First-principles data

Calculations on tetragonal ordered RuNiGe<sub>0.5</sub>Si<sub>0.5</sub> (P4mm) with PBEsol yield a formation energy of -0.29 eV per atom.
With MACE-MPA-0 (machine-learned potential), we obtain for TiNbAl4 (F-43m) a shear modulus (Hill average) of 91.65 GPa, a Young's modulus (Hill average) of 231.4 GPa, an elastic constant C11 of 281.2 GPa, an elastic constant C12 of 103.0 GPa, an elastic constant C44 of 93.38 GPa and a Poisson's ratio (Hill average) of 0.263.
Experimentally, Ga0.25Al0.75N (alloy, wurtzite, P63mc) has a band gap of 5.25 eV (film, 300 K, deep-UV photoluminescence). With HSEsol, we obtain for orthorhombic ordered Ga<sub>0.25</sub>Al<sub>0.75</sub>N (Amm2) a calculated smallest direct gap of 4.398 eV.
Calculations on ScNiAl2 (Cmcm) with PBEsol yield an electron-phonon coupling constant λ of 0.250 and an electrons' mean free path at 300 K of 9.234 nm.
With mTASK, we obtain for rhombohedral ordered Sc<sub>0.4</sub>In<sub>0.4</sub>Al<sub>0.2</sub>N (R3m) a mean electron effective mass of 0.63 electron masses.
With SOGGA, we obtain for cubic CsNa<sub>2</sub>Sb (Fm-3m) a bulk modulus of 20 GPa.
With PBEsol, we obtain for cubic Ag<sub>6</sub>SbAsO<sub>8</sub> (P23) a formation energy of -0.55 eV per atom.
With MACE-MPA-0 (machine-learned potential), we obtain for tetragonal TiZrCrRu (P4mm) a shear modulus (Hill average) of 55.00 GPa, a Young's modulus (Hill average) of 146.3 GPa, an elastic constant C11 of 261.2 GPa, an elastic constant C12 of 71.24 GPa, an elastic constant C13 of 86.70 GPa and an elastic constant C33 of 277.1 GPa.
With r²SCAN, we obtain for Ga5N3P2 (R3m) a volume of 14.6 Å³ per atom.
Calculations on tetragonal ordered ZnSe<sub>0.125</sub>Te<sub>0.875</sub> (P-42m) with N12 yield a calculated band gap of 1.24 eV.
Calculations on rhombohedral ordered In<sub>0.25</sub>Ga<sub>0.75</sub>N (R3m) with HSE06 yield a volume of 12.4 Å³ per atom.
Calculations on orthorhombic La<sub>3</sub>In<sub>2</sub> (Immm) (biaxially strained by -2.4% in the (010) plane) with PET-OMAD-S (machine-learned potential) (remark: without LO-TO splitting) yield a highest zone-center phonon frequency of 157 cm⁻¹.